* Ta6HfRu (space group Cmmm): GGA-PBEsol cell volume per atom 17.4 Å³/atom
* Ir4HgTl3 (space group P4/mmm): MACE-MPA-0 (machine-learned potential) lowest zone-centre optic mode frequency (negative when imaginary) 57.76 cm-1
* orthorhombic GaInSc2N4 (space group Ima2, orthorhombic): r²SCAN cell volume per atom 14.0 Å³/atom
* rhombohedral Cd6MgS7 (space group R3m, rhombohedral): HSE calculated minimum vertical band gap 2.349 eV
* P4SiSe8 (space group F-43m), on the lattice of V4SiSe8: r²SCAN mean nearest-neighbour (NN) spacing 2.338 Å, average of the 9 shortest interatomic distances from the P site 2.771 Å
* tetragonal GaCu2Sc2 (space group P4/mbm, tetragonal), [110] axis strained uniaxially by +1.2%: PET-OMat-S (machine-learned potential) cell volume per atom 17.1 Å³/atom
* monoclinic C24H28N2O4 (space group C2/c, monoclinic): rVV10 (remark: doubtful) hole effective mass (harmonic mean over directions) 5.018 m0
* rhombohedral Cu3IrY2 (space group R-3m, rhombohedral): PET-OMat-S (machine-learned potential) cell volume per atom 17.0 Å³/atom
* orthorhombic AlGa2Sb2P (space group Imm2, orthorhombic): LDA electron band mass 0.25 m0
* monoclinic TeAsBr (space group C2/m, monoclinic): HSE06+D3 calculated density 5.421 g/cm^3, mean nearest-neighbour (NN) spacing 2.716 Å, unit cell dimension a 13.45 Å, unit-cell parameter b 3.927 Å, c 8.720 Å, angle between the a and c axes of the conventional cell 131.3 °
* cubic InNi4BaO7 (space group F-43m, cubic): r²SCAN magnetic moment per atom 0.69 μB/atom
* monoclinic Lu6As2Sb3Bi (space group C2/m, monoclinic): GGA-PBEsol enthalpy of formation -1.09 eV per atom
* ZrCoSi (space group Pnma): r²SCAN average DOS within approximately ±0.4 eV of the Fermi level 0.655 states/eV per atom
* chalcopyrite CuBS2, (100) in-plane biaxial strain of +0.8%: GGA-PBEsol electron band mass 0.44 m0
* tetragonal Nb2SnPb3O9 (space group P4/mmm, tetragonal), 1.5 GPa: GGA-PBEsol cell volume per atom 13.2 Å³/atom
* RhCo3Ni2Ga6 (space group I4/mmm), on the lattice of RhCo3Ni2Al6: MACE-MPA-0 (machine-learned potential) bulk modulus 202 GPa
* triclinic Hg2Cd2Te3S (space group P1, triclinic), [001] axis strained uniaxially by -3%: Stillinger-Weber (force field) E(ε) − E(0) 3.571 meV/atom, σ (uniaxial, tension positive) -1.187 GPa
* tetragonal FeCs3S4 (space group I4/mmm, tetragonal): HSE (remark: not the ground state) calculated density 3.317 g/cm^3, mean nearest-neighbour (NN) spacing 2.724 Å, unit cell dimension a 7.962 Å, c 9.207 Å, average first-shell bond length around the S site 2.196 Å
* tetragonal Al2CuAsSe2 (space group I-4m2, tetragonal), using the CuAl2PSe2 cell parameters: GGA-PBEsol calculated minimum vertical band gap 0.811 eV
* rhombohedral hafnium(IV) selenide (space group R-3m, rhombohedral): RPA@r²SCAN enthalpy of formation -1.48 eV per atom
* orthorhombic elemental nitrogen (space group Immm, orthorhombic), 4.5 GPa: HSE06+D3 calculated bandgap energy 8.59 eV; vs lab value: N2 (Pa-3): optical gap = 8.5 eV (film, 6 K, VUV absorption)
* LuZr8 (space group P6/mmm): MACE-MPA-0 (machine-learned potential) elastic tensor component C44 33.99 GPa, Poisson's ratio (Voigt–Reuss–Hill average) 0.305, longitudinal sound velocity vl (polycrystalline) 4.563 km s⁻¹, transverse sound velocity vt of the polycrystalline aggregate 2.416 km s⁻¹, Debye temperature (elastic) 280.4 K
* orthorhombic Cu2Ce2O2TeS (space group Imma, orthorhombic): r²SCAN+SOC average DOS within approximately ±0.4 eV of the Fermi level 0.764 states/eV per atom, maximum local spin moment 0.932 Bohr magnetons, maximum on-site orbital magnetic moment (absolute value) 0.129 Bohr magnetons
* In3GaNAs3 (space group R3m): LAK calculated bandgap energy 0.00 eV
* monoclinic SnPt2Si (space group P21/m, monoclinic): r²SCAN-L average DOS within approximately ±0.2 eV of the Fermi level 0.325 states/eV per atom
* triclinic C52H46O4 (space group P-1, triclinic): rVV10 cell volume per atom 9.1 Å³/atom; vs lab value: volume = 9.51 Å³/atom (100 K, diffraction)
* trigonal WGaInO6 (space group P-31c, trigonal): SCAN+rVV10 electron band mass 1.35 m0
* NiCu10Al3 (space group P3m1): EAM (force field) elastic tensor component C44 19.05 GPa, Poisson's ratio (Voigt–Reuss–Hill average) 0.377, longitudinal sound velocity vl (polycrystalline) 3.954 km s⁻¹, transverse sound velocity vt of the polycrystalline aggregate 1.756 km s⁻¹, Debye temperature (elastic) 252.6 K
* Co2PdSiO4 (space group Fmm2): GGA-PBEsol maximum local spin moment 2.261 Bohr magnetons
* CoPdSn6 (space group R-3): GGA-PBEsol (remark: without LO-TO splitting) ω_max(Γ) 246 cm-1
* tetragonal Sn3Cd5 (space group P4/mmm, tetragonal): r²SCAN cell volume per atom 24.1 Å³/atom
* monoclinic CoInI3 (space group C2/m, monoclinic): r²SCAN+rVV10 magnetic moment per atom 0.60 μB/atom